First-principles data

compound; symmetry; system; method; remark; result; observed
α-PdTi; -; -3.6% [100] uniaxial strain; r²SCAN; -; atomic volume 15.3 A^3/atom; unstrained PdTi (Pm-3m): volume 16.08 Å³/atom (diffraction)
IrCo5; P4/mmm; under biaxial strain of -1% in the (001) plane; OFR2; -; "near-Fermi-level density of states (DOS, window half-width ≈ 0.2 eV) 1.224 states/eV per atom; spin polarization near the Fermi level -45.59 %; largest atomic spin magnetic moment 1.738 μ_B"; -
gallium(II) oxide; Imm2; -; HSE12s; -; electron effective mass m* 0.27 mₑ; -
Li; Fm-3m; -; GW (G0W0@PBE); -; "near-Fermi-level density of states (DOS, window half-width ≈ 0.2 eV) 0.511 states/eV per atom; mean Fermi velocity ⟨v_F⟩ 7.734 10⁵ m/s"; -
Bi2NiLa; P4/nmm; -; GGA-PBEsol; -; near-Fermi-level density of states (DOS, window half-width ≈ 0.2 eV) 0.688 states/eV per atom; -
zinc-blende magnesium telluride; -; -4.5% [111] uniaxial strain; HSE; -; theoretical E_gap 3.06 eV; unstrained MgTe (F-43m): band gap 3.5 eV (quoted in the Experimental column of Table 1)
CdPb3Se2Te2; R-3m; (11-20)-plane biaxial strain: +1.5%, cell clamped out of plane; r²SCAN; -; "average nearest-neighbour interatomic distance 3.099 Å; minimum distance from Pb to its nearest neighbors 3.113 Å; largest Pb–ligand distance in the first coordination shell 3.277 Å"; -
C6H8N3O5Re; P-1; P = 4 GPa; r2SCAN+D3(BJ); -; "a-axis lattice constant 4.737 Å; unit cell dimension b 8.814 Å; lattice constant c 9.864 Å; density ρ 3.261 g/cc; average nearest-neighbour interatomic distance 1.225 Å; minimum distance from Re to its nearest neighbors 1.714 Å"; -
Al5Ag; P-3m1; -; EAM (force field); -; bulk modulus 87 GPa; -
Sn2HgNiU2; P-6m2; -; GGA-PBEsol; -; formation energy per atom 0.01 eV per atom; -
GaAl7P2As6; Pm; -1% biaxial strain in the (100) plane; r²SCAN; -; atomic volume 22.0 A^3/atom; -
ordered HfS1.5Se0.5; Cm; -; HLE17; -; theoretical E_gap 1.39 eV; -
Sn2H2Cl4; P21/c; -; rev-vdW-DF2; doubtful: it includes the strain energy of another functional's geometry; formation energy per atom -0.59 eV per atom; -
CuIr3Hf2Si4; P-4m2; -; optB86b-vdW; -; atomic volume 15.4 A^3/atom; -
Sn2PdLa; Pnma; -; PET-OMAD-S (machine-learned potential); -; formation energy per atom -0.81 eV per atom; -
monoclinic TaBiBa2O6; -; under biaxial strain of -1.5% in the (010) plane; MACE-MPA-0 (machine-learned potential); -; "strain energy 5.399 meV atom⁻¹; mean in-plane stress σ_∥ (positive = tensile) -3.608 GPa"; -
ordered Sr2Ta0.5Nb0.5NO3; Amm2; -; r²SCAN; -; "lowest photon energy hν with α ≥ 10 μm⁻¹ 3.421 eV; R at 589 nm 16.12 %; real refractive index (589 nm) 2.336; imaginary refractive index (589 nm) 0.098; real refractive index (193 nm) 1.954; imaginary refractive index (193 nm) 0.832"; -
Pd5Pt4; I4/mmm; P = 4 GPa; PET-MAD-S 1.6 (machine-learned potential); -; atomic volume 15.0 A^3/atom; -
PtCoAs; F-43m; -; PET-OMat-S (machine-learned potential); -; atomic volume 15.3 A^3/atom; -
ordered La2GeS0.5Se0.5; Imma; ordered, space group Imma, 62% unlike pairs; r²SCAN; -; atomic volume 29.1 A^3/atom; -
SnTi2S3Se3; P3m1; -1% [1-100] uniaxial strain; r2SCAN+rVV10; -; mean strain normal to the load axis 0.243 %; -
Ir3Ba2O8; C2/m; -; r²SCAN; -; formation energy per atom -1.59 eV per atom; -
SrBa2O3; Immm; Immm-type ordering; GGA-PBEsol; -; theoretical E_gap 2.02 eV; -
Au2Ta; Cmmm; using the TaRh2 cell parameters; v2-sregTM; -; near-Fermi-level density of states (DOS, window half-width ≈ 0.2 eV) 0.849 states/eV per atom; -